Computed values

r²SCAN run on hexagonal Ba3Sr3As4P2 (space group No. 189) (remark: without LO-TO splitting) finished: top zone-centre optical mode = 356 cm⁻¹
rVV10 run on Bi2Te3-type In2Te3 (remark: without LO-TO splitting) finished: top zone-centre optical mode = 133 cm⁻¹
r²SCAN run on beta-cristobalite SiO2 (space group No. 122), +1.5% equibiaxial strain in (110) (remark: without LO-TO splitting) finished: top zone-centre optical mode = 1137 cm⁻¹ [experiment: unstrained SiO2 (rutile (stishovite), P42/mnm): highest zone-centre phonon 967 cm⁻¹ (Raman scattering)]
SevenNet-0 (machine-learned potential) run on monoclinic ZnCd2Al3Bi3Se3 (space group No. 8) (remark: without LO-TO splitting) finished: top zone-centre optical mode = 340 cm⁻¹